Simulation summary

TiAl (titanium aluminide) [Fd-3m, No. 227]
functional: AM05
net magnetic moment μ: 0.57 μ_B/atom

L12 VNi3
functional: DFT-r2SCAN
net magnetic moment μ: 0.27 μ_B/atom

Heusler Co2FeSn [Fm-3m]
functional: WC
net magnetic moment μ: 1.37 μ_B/atom
experiment: Co2FeSn (Fm-3m): saturation moment per atom 1.295 μB (film, 5 K, magnetometry)

CoPt2Sn [P4/mmm, No. 123], with the lattice vectors of RhPt2Sn
functional: PBEsol+SOC
net magnetic moment μ: 0.27 μ_B/atom

Rh2NiCu4 [I4/mmm, No. 139]
functional: PBEsol+SOC
net magnetic moment μ: 0.12 μ_B/atom

PrScSi [I4/mmm, No. 139]
functional: PBEsol+SOC
net magnetic moment μ: 0.92 μ_B/atom

MgHfNiZn [F-43m, No. 216], with the lattice vectors of MgHfPtZn
functional: revTPSS
net magnetic moment μ: 0.00 μ_B/atom

VTe2 (vanadium ditelluride) [P-3m1, No. 164]
functional: rVV10+SOC
net magnetic moment μ: 0.40 μ_B/atom